Calculated properties

SnSi2 (space group I41/amd), (100) surface, 8.2 Å film, hydrogen-capped; RPBE; electron affinity: 3.45 eV
FeSiO3 (space group C2/c), (001) surface, 5.0 Å film; LDA; electron affinity: 5.20 eV
α-cristobalite-like carbon dioxide (0 0 1) (space group P41212), t_film = 9.9 Å; PBE; electron affinity: 3.59 eV
Zn2SSe (11-20) (space group R3m), t_film = 7.8 Å; PBEsol; electron affinity: 3.69 eV
AsP (space group R3m), (11-20) surface, 5.4 Å film; PBE; electron affinity: 4.66 eV
zinc-blende cuprous chloride (1 1 0) (space group F-43m), t_film = 5.7 Å; PBE; electron affinity: 3.84 eV
ZrTiN2Cl2 (space group P2/m), ultrathin sheet, thickness of 2 layers; PBE+D3(BJ); electron affinity: 5.47 eV
beta-trisilicon tetranitride (0001) (space group P63/m), t_film = 7.3 Å; HSE06@PBE; electron affinity: 3.40 eV; vs lab value: Si3N4 (amorphous): electron affinity 2.1 eV
zinc silicon nitride (11-20) (space group P3m1), t_film = 9.1 Å; PW91; electron affinity: 4.02 eV
KNaSe (1 1 0) (space group F-43m), t_film = 12.9 Å; PBEsol; electron affinity: 2.17 eV
Na2HCl (11-20) (space group R-3m), t_film = 3.7 Å; HSE06@PBE; electron affinity: 1.20 eV
Al3P2As (0 1 0) (space group Imm2), t_film = 5.9 Å; PBEsol; electron affinity: 5.24 eV
MgSiO3, (100) film, about 12 Å thick (on the ordered crystal's own axes), with Se for the outermost O; HSEsol; electron affinity: 2.84 eV
Al4P3As (space group R3m), (11-20) surface, 7.9 Å film; PBE+D3(BJ); electron affinity: 4.30 eV
Ge4Si3C (space group Cm), (010) surface, 3.8 Å film; LDA; electron affinity: 4.48 eV
alpha-quartz silicon dioxide (0001) (space group P3121), t_film = 9.1 Å; HSE06@PBE; electron affinity: 4.11 eV; vs lab value: SiO2 (amorphous): electron affinity 0.9 eV (300 K, approximate)
MgZnO2, thin film exposing the (110) face, ≈8-Å-thick layer, film plane {100} in the underlying cubic frame, outermost Zn exchanged for Sn; HSE06@PBE; electron affinity: 2.56 eV
indium monochloride, thin film exposing the (001) face, with a thickness of about 9 Å; LDA; electron affinity: 3.69 eV
cubic cadmium(II) telluride (1 1 0), t_film = 4.7 Å; PBE; electron affinity: 3.49 eV; vs lab value: CdTe (F-43m): electron affinity 4.28 eV
Zn2GeS4 (space group I-42m), (101) surface, 4.7 Å film; HSE06@PBE; electron affinity: 3.10 eV
yttrium orthophosphate, thin film exposing the (100) face, around 10 angstroms thick, outermost oxygen swapped out for sulfur; LDA; electron affinity: 2.74 eV
In4Te2SeS, sheet; PBEsol; electron affinity: 4.36 eV
yttrium orthoniobate (0 0 1) (space group P21), t_film = 15.8 Å; PBEsol (remark: doubtful); electron affinity: 1.15 eV
SnSiGe2 (space group R3m), (11-20) surface, 8.2 Å film, hydrogen-capped; PBE; electron affinity: 3.49 eV